Calculations on triclinic Tl3InNb4O8F8 in P1, no. 1 with HSE yield a calculated direct gap E_g^dir of 3.36 eV.
With HSE, we obtain for cubic Cs8SnSb4 in Fd-3m, no. 227 a calculated direct gap E_g^dir of 0.55 eV and a bandgap calculated with spin–orbit coupling (SOC) of 0.46 eV.
Calculations on trigonal ZnBe2Se3 in P3m1, no. 156 with r²SCAN yield a calculated direct gap E_g^dir of 3.28 eV.
Calculations on rhombohedral Ar2CrF10 in R-3m, no. 166 with HSE yield a calculated direct gap E_g^dir of 2.83 eV.
With HSE, we obtain for cubic CsBaHfNbO6 in F-43m, no. 216 a calculated direct gap E_g^dir of 3.81 eV and a bandgap calculated with spin–orbit coupling (SOC) of 3.73 eV.
With HSE, we obtain for orthorhombic InGa4S5 in Pnnm, no. 58 a calculated direct gap E_g^dir of 2.48 eV.
Calculations on rhombohedral CaAl9Bi2Sb7Te in R3m, no. 160 with r2SCANh yield a calculated direct gap E_g^dir of 1.55 eV, a calculated density of 4.63 g/cm3 and an energy above the lowest-energy combination of other phases of 37 meV/atom.
Calculations on orthorhombic MgAl2SiN4 in Pmn2_1, no. 31 with HSE yield a calculated direct gap E_g^dir of 5.81 eV, a calculated density of 3.22 g/cm3 and an energy above the lowest-energy combination of other phases of 4 meV/atom.
With HSE, we obtain for chalcopyrite MgSiAs2 a calculated direct gap E_g^dir of 1.78 eV. Measurements on it find a band gap of 1.83 eV.
With r2SCANh, we obtain for orthorhombic Be2VN3 in Cmc2_1, no. 36 a calculated direct gap E_g^dir of 2.86 eV, a calculated density of 3.58 g/cm3 and an energy above the lowest-energy combination of other phases of 50 meV/atom.
Calculations on hexagonal KInThCl6 in P-6, no. 174 with HSE yield a calculated direct gap E_g^dir of 3.87 eV.
Calculations on GaSiAsSe in R3m with r2SCAN+D4 yield a calculated direct gap E_g^dir of 1.77 eV.